Computed values

1. Sc2InN3 [C2/m]: PBE calculated band gap E$_{g}$ 1.18 eV
2. Sn2CGe [R3m], +1.5% biaxial strain in the (0001) plane: PBE calculated band gap E$_{g}$ 0.00 eV
3. cadmium tin oxide CdSnO$_{2}$ [P4mm], lattice parameters set to MgSnO$_{2}$ values: r2SCAN+D3(BJ) average nearest-neighbor distance 2.170 Å, average distance from the Cd site to its 4 nearest neighbors 2.232 Å
4. Cu3NbSe3S [R3m]: PBEsol electron effective mass 1.08 m_0
5. PtS$_{2}$Se$_{2}$Sn, 2D slab, in-plane strain: +0.8%, biaxial: HSE06 ionization potential 6.18 eV
6. zircon (ZrSiO$_{4}$), (100) biaxial strain, ε = +0.5%: HSE06@PBE calculated smallest direct gap 7.123 eV
7. indium gallium aluminum oxide In$_{2}$GaAlO$_{6}$ [P$\bar{6}$m2], (0001) biaxial strain, ε = -0.5%: PBE (remark: without LO-TO splitting) highest optical phonon frequency at Γ 691 cm^-1
8. nickel(II) oxide (NiO) [R$\bar{3}$m], (0001) biaxial strain, ε = +3%: PBEsol volume 8.9 Å^3/atom; vs measured: unstrained NiO (Fm-3m): volume 9.12 Å³/atom (diffraction)
9. cadmium scandium tin oxide CdSc$_{2}$SnO$_{6}$ [P$\bar{6}$m2], external pressure of 6 GPa: r²SCAN calculated band gap E$_{g}$ 0.00 eV
10. Au2Ag3In3 [Pmm2]: MACE-MPA-0 (machine-learned potential) volume 20.1 Å^3/atom
11. skutterudite iridium triantimonide, lattice parameters set to CoSb$_{3}$ values: PBE bulk modulus K 150 GPa; vs measured: IrSb3 (skutterudite, Im-3): bulk modulus 105 GPa (powder, 298 K, Birch fit below 10 GPa, B0' fixed at 6, high-pressure XRD)
12. magnesium oxide (MgO), external pressure of 1.5 GPa: PBE calculated smallest direct gap 4.574 eV; vs measured: MgO (rocksalt, Fm-3m) at ambient pressure: band gap 7.5 eV (approximate value)
13. tetragonal WO3 [P4/ncc], +1.2% biaxial strain in the (001) plane: PBEsol (remark: doubtful) hole effective mass (harmonic mean over directions) 1.994 m_0
14. ordered Zr$_{0.8}$Hf$_{0.2}$O$_{2}$ [R$\bar{3}$m]: PBEsol electron effective mass 0.82 m_0
15. YInTe2Cl2, sheet, +1.2% biaxial strain in its plane: PBEsol electron effective mass 0.77 m_0
16. MgNiH2 [P4/mmm], +3% biaxial strain in the (001) plane, other dimensions held: PET-OMAD-S (machine-learned potential) E$_{strain}$ 12.48 meV/atom, mean in-plane normal stress in the tension-positive convention 7.444 GPa
17. CeAuSb2 [P4/nmm]: PBEsol magnetization M 0.12 μB/atom; vs measured: saturation moment per atom 0.4125 μB (single crystal, in a saturating field, along c, 1.5 K, vibrating sample magnetometry up to 30 T)
18. orthorhombic perovskite SZO [Pnma]: r²SCAN modulus of rigidity (Hill average) 89.72 GPa, modulus of elasticity (Hill average) 226.9 GPa, Poisson's ratio ν$_{H}$ in the Hill approximation 0.264, polycrystalline longitudinal elastic wave velocity v$_{l}$ 7.196 km/s, transverse wave speed c$_{T}$ in a polycrystalline solid 4.073 km/s; vs measured: Young's modulus 170 GPa (perovskite), Poisson's ratio 0.25
19. scandium(III) selenide (Sc$_{2}$Se$_{3}$) [R$\bar{3}$m]: LDA calculated smallest direct gap 1.673 eV; vs measured: Sc2Se3 (Fddd): band gap 2.13 eV
20. hexagonal GST [P$\bar{3}$m1], (0001) biaxial strain, ε = -2%: rev-vdW-DF2 volume 29.5 Å^3/atom
21. MoSeTe [P$\bar{6}$m2], +4.5% [11$\bar{2}$0]/[0001] shear strain: optB88-vdW (remark: without LO-TO splitting) highest optical phonon frequency at Γ 317 cm^-1
22. RbK7Mn2O6 [C2/m]: PBE+U volume 23.3 Å^3/atom
23. columbite titanium dioxide, -0.8% strain applied along the [001] axis: PBE a-axis lattice constant 4.597 Å, lattice constant b 5.587 Å, unit cell dimension c 4.891 Å, calculated density 4.222 g/cc, average nearest-neighbor distance 1.878 Å, shortest bond length from Ti to its first coordination sphere 1.878 Å; vs measured: TiO2 (Pbcn): a = 4.531, b = 5.501, c = 4.906 Å (powder, on the paper's own axes); unstrained TiO2 (srilankite, Pbcn): density 4.37 g/cm³
24. gallium phosphate (GaPO$_{4}$) [I$\bar{4}$]: r²SCAN (remark: without LO-TO splitting) highest optical phonon frequency at Γ 1063 cm^-1
25. lanthanum scandate (LaScO$_{3}$) [P3m1]: PBE electron effective mass 1.04 m_0
26. MgZnCl4 [C2/m], +0.8% biaxial strain in the (100) plane: PBE+D3(BJ) volume 22.0 Å^3/atom
27. 4H-SnS2 [P63mc]: GW (G0W0 from PBE) calculated band gap E$_{g}$ 1.91 eV; vs measured: band gap 2.22 eV (4-layer polytype, optical absorption)
28. hexagonal close-packed tantalum: AM05 volume 18.0 Å^3/atom; vs measured: Ta (P-421m): volume 18.44 Å³/atom (295 K, diffraction)
29. bcc titanium: PBE+SOC density of states within about 0.2 eV of the Fermi energy 2.320 states/eV per atom, avg. Fermi velocity v$_{F}$ 2.932 10⁵ m/s
30. titanium hafnium molybdenum silicide Ti$_{2}$HfMoSi$_{4}$ [Pmm2]: PBEsol E$_{f}$ -0.46 eV per atom
31. FePd3Cu3Al [P-4m2]: AM05 density of states within about 0.2 eV of the Fermi energy 0.613 states/eV per atom, spin polarization P close to the Fermi level -61.33 %, largest local magnetic moment (spin contribution) 3.081 μB
32. BrKO$_{3}$ [R3m], uniaxial strain ∥ [1$\bar{1}$00]: +2.4%, transverse dimensions constant: PBE minimum optical phonon frequency ω$_{min}$ at the Γ point (imaginary modes negative) 60.14 cm^-1, mean electronic dielectric constant ε$_{∞}$ 2.668, static refractive index n(0) averaged over directions 1.633; vs measured: unstrained BrKO3 (trigonal, R3m): refractive index 1.599 (at 589 nm, along c)